DFT results

Q: What does HLE16 give for Mo(Re) in scheelite-type rubidium perrhenate (substituted fraction x = 1/8)?
A: The computed widest gap in the density of states around EF is 3.297 eV and the computed energy gap between occupied and unoccupied states is 0.189 eV.

Q: What does DD-RSH-CAM give for Ge(B) in Ag2B2MnO6 [R-3, no. 148] (substituted fraction x = 1/8)?
A: The computed widest gap in the density of states around EF is 2.836 eV, the computed energy gap between occupied and unoccupied states is 2.836 eV, the cell spin magnetic moment is 13 μB and the largest atomic spin magnetic moment is 3.915 μB.

Task: estimate the revM06 result for MgZnSSe [Pm].
Answer: computed widest gap in the density of states around EF 4.648 eV and computed energy gap between occupied and unoccupied states 4.648 eV

Task: estimate the DFT-PBEsol result for RbPt2Se3 [R-3m, no. 166].
Answer: computed widest gap in the density of states around EF 0.951 eV and computed energy gap between occupied and unoccupied states 0.951 eV

In experiments on Bi2OS2 (P4/nmm), the optical gap is 0.99 eV (from a Tauc plot that assumes a direct transition, at an unstated temperature, by diffuse reflectance, on a powder).
Q: What does r2SCAN+D3(BJ) give for Bi2OS2 [P4/nmm]?
A: The computed widest gap in the density of states around EF is 1.167 eV and the computed energy gap between occupied and unoccupied states is 1.167 eV.

Q: What does hybrid DFT (HSE06) give for Na substituting for Li (site 2 of 2) in Li2CaPbCl6 [R3] (1 in 8)?
A: The computed widest gap in the density of states around EF is 5.274 eV and the computed energy gap between occupied and unoccupied states is 5.274 eV.

Q: What does HISS give for neutral O(i) in Pb7SnS6Se2 [P-1, no. 2] (32-atom simulation cell)?
A: The computed widest gap in the density of states around EF is 0.862 eV and the computed energy gap between occupied and unoccupied states is 0.862 eV.

Measurements on undoped In3PAs2 (alloy, F-43m) find a band gap of 0.7 eV (0 K, transmission edge and photoluminescence).
Q: What does r2SCAN0 give for Fe(In) (site 3 of 6) in In3PAs2 [Pm, no. 6] (Fe doping level: 8.33%)?
A: The computed widest gap in the density of states around EF is 1.522 eV, the computed energy gap between occupied and unoccupied states is 1.522 eV, the cell spin magnetic moment is 5 μB and the largest atomic spin magnetic moment is 3.951 μB.